orthorhombic ZrPdAu2 in Pmmn by r2SCAN meta-GGA -> incompressibility 164 GPa
orthorhombic Ge3SiO8 in Cmmm, start: HSE06 by G0W0@HSE06 -> lowest direct HSE06+G0W0 bandgap 5.76 eV, E_g^dir − E_g (HSE06+G0W0) 0.00 eV
triclinic LiMg2Hg2AlS6 in P1 by r2SCAN+rVV10 -> incompressibility 52 GPa
tetragonal CsLaPd4Si4 in P4/mmm by r2SCAN meta-GGA -> heat of formation -0.61 eV atom⁻¹
monoclinic Cu2Mg2PH4Cl7 in Pc, ion: Mn2+ by a hybrid's calculation of manganese's light (HSE06 ΔSCF on r2SCAN+U's structure, scaled to measurement) -> photon energy of Mn(II) emission 2.28 eV
monoclinic Cu2MgHfO4 in P2/m by r2SCAN meta-GGA -> cell volume per atom 12.5 Å³/atom
Tl2Ta3HS6 in P63/mcm by r2SCAN meta-GGA -> heat of formation -1.01 eV atom⁻¹
Cu3PS4 in Pmn21 by DD-RSH-CAM with spin-orbit coupling -> calculated band gap 2.58 eV
La4Se in P4/nmm by r2SCAN+rVV10 -> net spin moment 0.00 μB per atom
Rb2Ba4Sr2Ti7O20Cl2 in Fmm2, (100) surface by r2SCAN+rVV10 -> specific surface energy 0.19 J/m^2
trigonal Tl2Zr4Te5(0001) surface in P3m1, different surface termination by r2SCAN+rVV10 -> specific surface energy 0.50 J/m^2
orthorhombic Ir6ZnAl5(201) surface in Cmmm by r2SCAN meta-GGA (remark: on (201), nearest to Al and Ir) -> r2SCAN activation energy for dissociation of adsorbed H2O 0.48 eV, H2O dissociated-state energy with the fragments next to each other (r2SCAN meta-GGA) -1.47 eV, r2SCAN TS energy for H2O dissociation relative to the gas-phase molecule and clean surface -0.05 eV
monoclinic SrAu2BiSb in P21/m by r2SCAN+rVV10 -> crystallographic density D_x 10.24 g/cc, energy relative to competing phases 43 meV/atom, energy of cohesion 3.54 eV atom⁻¹, density of states at the Fermi level 0.22 per eV per atom
orthorhombic CaIr2B2 in Fddd by HSE06 hybrid DFT -> calculated band gap 0.00 eV
tetragonal Ba2NiScSbO3 in P4/nmm by r2SCAN+rVV10 -> calculated band gap 0.00 eV
orthorhombic Sr2PtO3(101) surface in Pmm2 by r2SCAN+rVV10 (remark: may be polar) -> specific surface energy 1.12 J/m^2
NiCu6Zn8 in Pm-3m by r2SCAN meta-GGA -> cell volume per atom 12.9 Å³/atom
triclinic Ba24HgHf5O36 in P-1 by r2SCAN0 -> energy relative to competing phases 79 meV/atom
CsPd2As2 in C2/m by r2SCAN meta-GGA -> net spin moment 0.00 μB per atom
trigonal RbAgIn2O4 in P-3m1 by HSE06 hybrid DFT -> calculated band gap 2.00 eV
CaB5O7F3 in Cmc21 by HSE06 hybrid DFT -> calculated band gap 8.78 eV
ZrW2O8 in P-1 by G0W0 with spin-orbit coupling -> calculated band gap 3.23 eV; vs experimental value: ZrW2O8 (P213): band gap = 4.0 eV (powder)
hexagonal Sr5In2Al3Sn(0001) surface in P-6m2 by RPBE -> adsorption energy of atomic hydrogen at the GGA-RPBE level -0.05 eV
tetragonal Cu2MgSnTe4(001) surface in I-42m by r2SCAN+rVV10 -> specific surface energy 0.41 J/m^2